First-principles data

Formula & Space group & System & Functional & Remark & Result & experimental value \\
\hline
Hf3Zr2S5Se5 & Cm & sheet, 1 layer & r2SCAN+rVV10 & doubtful: it includes the strain energy of another functional's geometry & heat of formation -1.65 eV atom⁻¹ & - \\
In$_2$S$_2$Se & No. 15 & - & DFT-PBEsol & - & DOS within ~0.4 eV of E$_F$ 0.265 states/eV per atom & - \\
Pt$_5$Pd & No. 10 & - & DFT-HSE06 & - & calculated bandgap 0.00 eV & - \\
Sn4AsSeS2 & P2/m & Br substituting for S (site 1 of 2), 1 in 8 & DFT-PBEsol & - & DOS within ~0.4 eV of E$_F$ 0.337 states/eV per atom & - \\
AlCu & No. 11 & (010) surface, 11.9-Å-thick slab & DFT-r2SCAN & - & vacuum work function 4.72 eV & - \\
Ca3PtAl3Sn2 & P-62m & (10-10) surface, 12.5 Å film & HISS+SOC & - & vacuum work function 3.36 eV & - \\
RbZn$_2$BO$_3$Cl$_2$ & No. 155 & - & DFT-r2SCAN & - & cell length a 4.972 Å; c-axis lattice parameter 27.38 Å & a = 4.961, c = 27.221 Å (single crystal, 293 K, single-crystal X-ray diffraction) \\
Sr$_3$Zn$_3$CdIn$_2$Ga$_6$ & No. 5 & - & DFT-r2SCAN & - & average volume per atom 22.1 Å^3/atom & - \\
ZnMoO4 & P2/c & Ta substituting for Mo, 1 in 4 & LAK & - & total magnetization of the cell 0.995 Bohr magnetons; maximum site-projected spin moment 0.138 Bohr magnetons & - \\
Mg$_2$PdO$_4$ & No. 65 & substitutional sulfur impurity at the oxygen site (SO) (4-fold site), with 6.25% sulfur & DFT-HSE06 & - & cell length a 5.946 Å; b-axis lattice constant 8.708 Å; c-axis lattice parameter 3.003 Å; mean distance between the dopant and its 4 nearest neighbours 2.360 Å; volume change per atom 2.924 % & - \\
CaIr2Si & I41/amd & neutral Si vacancy, 32-atom cell & DFT-r2SCAN & - & DOS within ~0.4 eV of E$_F$ 0.506 states/eV per atom & - \\
Hf$_4$TaN$_4$ & No. 87 & (001) surface, 4.5-Å-thick slab & r2SCAN+SOC & - & DOS within ~0.2 eV of E$_F$ 0.471 states/eV per atom & - \\